Simulation summary

| Compound | Symmetry | Theory | Result | measured |
|---|---|---|---|---|
| beta′-lithium nickel phosphate | - | HSE06 | computed minimum vertical gap between the valence and conduction bands 5.31 eV | LiNiPO4 (Pnma): optical gap 5.1 eV (powder, main absorption edge in diffuse reflectance) |
| C15H11Cl2NO2 | P-1 | HSE06 | computed minimum vertical gap between the valence and conduction bands 3.40 eV; computed band gap including spin-orbit coupling 3.17 eV | - |
| Ti2VTe4 | C2/m | HSE06 | computed minimum vertical gap between the valence and conduction bands 0.32 eV | - |
| Sr2GdRuO6 | C2/m | HSE06 | computed minimum vertical gap between the valence and conduction bands 2.48 eV | - |
| ordered Rb$_{0.5}$Na$_{0.5}$FeCl$_4$ | C2/m | HSE06 | computed minimum vertical gap between the valence and conduction bands 3.70 eV | - |
| CuBeGaSe$_3$ | Cm | HSE06 | computed minimum vertical gap between the valence and conduction bands 1.79 eV; computed band gap including spin-orbit coupling 1.79 eV | - |
| walstromite (BaCa$_2$Si$_3$O$_9$) | - | HSE06 | computed minimum vertical gap between the valence and conduction bands 6.51 eV; computed band gap including spin-orbit coupling 6.51 eV | - |
| ordered Sc$_2$Se$_{2.5}$S$_{0.5}$ | C2/m | HSE06 | computed minimum vertical gap between the valence and conduction bands 0.59 eV; computed band gap including spin-orbit coupling 0.40 eV; computed direct gap E$_g$,dir with spin-orbit coupling included 0.45 eV | - |